Within MS1, TiTa [#11] is found to have an electronic DOS in a window of about ±0.2 eV centered on the Fermi energy of 1.366 states/eV per atom and a mean Fermi speed of 2.780 10⁵ m/s. Within mBEEF, TaNi [#129] (+0.75% biaxial strain in the (001) plane) is found to have an electronic DOS in a window of about ±0.2 eV centered on the Fermi energy of 0.537 states/eV per atom, a mean Fermi speed of 4.559 10⁵ m/s, an E$_{strained}$ − E$_{unstrained}$ of 1.238 meV per atom and an avg. in-plane stress (+ = tension) of 1.756 GPa. IrO$_3$ [#182] was studied in LDA, where its electronic DOS in a window of about ±0.2 eV centered on the Fermi energy equals 0.601 states/eV per atom. Within PBEsol, Sc$_2$HfVO [#123] (remark: not the ground state) is found to have an electronic DOS in a window of about ±0.2 eV centered on the Fermi energy of 0.923 states/eV per atom, an electron spin polarization in an energy window around E$_F$ of -21.05 %, a G$_{Hill}$ of 67.80 GPa, a Young's modulus E in the Hill approximation of 171.6 GPa, an elastic modulus C$_{11}$ of 184.3 GPa and an elastic modulus C$_{12}$ of 94.87 GPa. NaRhF₆ [R3̄] (-0.8% biaxial strain in the (0001) plane) was studied in PBEsol, where its electronic DOS in a window of about ±0.2 eV centered on the Fermi energy equals 0.913 states/eV per atom, its electron spin polarization in an energy window around E$_F$ equals -100 %, its highest spin moment of any atom equals 1.032 Bohr magnetons, its E$_{strained}$ − E$_{unstrained}$ equals -0.012 meV per atom and its avg. in-plane stress (+ = tension) equals -0.048 GPa. ordered TiPtNiIn$_{0.5}$Al$_{0.5}$ [#115] (at 3 GPa) was studied in vdW-DF3-opt2, where its electronic DOS in a window of about ±0.2 eV centered on the Fermi energy equals 0.797 states/eV per atom. Within HSE12s, V$_3$WSi$_2$ [#42] (on the lattice of Ta3WSi2) is found to have an electronic DOS in a window of about ±0.2 eV centered on the Fermi energy of 0.558 states/eV per atom. Within rVV10, Heusler TiCo2Al [Fm-3m] is found to have an electronic DOS in a window of about ±0.2 eV centered on the Fermi energy of 0.407 states/eV per atom, a mean Fermi speed of 3.346 10⁵ m/s, an electron spin polarization in an energy window around E$_F$ of 89.95 % and a highest spin moment of any atom of 0.620 Bohr magnetons. When TiCo2Al (Fm-3m) is measured, the ordered moment is 0.35 μB (for Co). Within r²SCAN, rock-salt GaTe (-1% uniaxial strain along [111]) is found to have an electronic DOS in a window of about ±0.2 eV centered on the Fermi energy of 0.391 states/eV per atom, a mean Fermi speed of 11.49 10⁵ m/s, an E$_{strained}$ − E$_{unstrained}$ of 0.372 meV per atom and a tension-positive uniaxial stress of -0.559 GPa. Within MS1, alpha-Sn [Fd-3m] (+2.25% shear strain between [110] and [001]) is found to have an electronic DOS in a window of about ±0.2 eV centered on the Fermi energy of 0.065 states/eV per atom, an E$_{strained}$ − E$_{unstrained}$ of 1.766 meV per atom and a τ of 0.635 GPa. Within PBEsol, FeNi3Al4 [P4/mmm] (-2.4% biaxial strain in the (100) plane) is found to have an electronic DOS in a window of about ±0.2 eV centered on the Fermi energy of 0.642 states/eV per atom, an E$_{strained}$ − E$_{unstrained}$ of 9.619 meV per atom and an avg. in-plane stress (+ = tension) of -5.027 GPa. Within r²SCAN, Ti$_3$VIn$_2$ [#123] (at 10 GPa) is found to have an electronic DOS in a window of about ±0.2 eV centered on the Fermi energy of 0.609 states/eV per atom.